Simulation summary

formula & space group & system & method & remark & result & experimental value \\
\hline
rhombohedral Cd₂Zn₃S₅ & R3m & (11-20) surface plane, slab thickness = 7.8 Å & AM05 & - & electron affinity (EA) 3.75 eV & - \\
tetragonal BaCu₂As₂ & I4/mmm & Sn_As, on 1 of 10 sublattice sites & SevenNet-l3i5 (machine-learned potential) & - & energy of substitution 0.34 eV & - \\
PdNiSi2 & P21/m & (001) surface, 11.8 Å film & PBE & - & average DOS within approximately ±0.2 eV of the Fermi level 0.435 states/eV per atom & - \\
Pt2Ni2Si3Ge & I4mm & - & PBEsol & doubtful: the average over energy may be far from the value at the Fermi level itself, and can even change the other way & average DOS within approximately ±0.4 eV of the Fermi level 0.255 states/eV per atom & - \\
orthorhombic TaIrSi₂ & Pmn2₁ & (110) surface plane, slab thickness = 10.0 Å & PBE & - & specific surface energy 1.00 J/m2 & - \\
monoclinic TaNbN₂ & C2 & - & PBEsol & - & atomic volume 10.7 Å³/atom & - \\
tetragonal LiGaO₂ & P4₁2₁2 & - & r2SCAN & doubtful & directional harmonic mean hole mass ⟨1/m_h*⟩⁻¹ 6.722 m_e & - \\
ZrTiO4 & I-4m2 & (100) surface, 7.8 Å film & PBE & - & electron affinity (EA) 3.81 eV & - \\
1T-HfS2 & P-3m1 & sheet, 3 layers & HSE06@PBE & - & computed bandgap 2.01 eV & bulk HfS2 (1T octahedral layered, P-3m1): band gap 1.96 eV \\
triclinic Li₂AsPSe₄ & P1 & - & PBE & - & bulk elastic modulus 19 GPa & - \\
CdCl2-type CdBr2 & R-3m & sheet, 1 layer & r2SCAN+D3(BJ) & - & electron affinity (EA) 3.60 eV & - \\
IrSbTe & Pca21 & (100) surface, 16.0 Å film & HSE06@PBE & - & computed bandgap 0.71 eV & - \\
monoclinic Fe₃Ni₅ & P2/m & - & LDA & - & magnetization M 1.25 μ_B/atom & - \\
Al4Se3S & P3m1 & Sn substituting for Al (site 2 of 4), 1 in 16 & HSE06 & doubtful & total spin magnetic moment of the cell 0.500 μB; largest on-site spin moment 0.040 μB & - \\
tetragonal HfSnGe₂O₈ & I-4 & Hᵢ⁰, periodic cell with 24 atoms & PBE & - & computed max. energy gap near E_F 2.012 eV; computed E_gap (HOMO-LUMO) 0.000 eV & - \\
chalcopyrite LiInTe₂ & I-42d & V_Te⁰, 32-site supercell, all Δμ = 0 relative to the elemental phases & LDA & doubtful: it includes the strain energy of another functional's geometry & ΔE_f 2.00 eV & - \\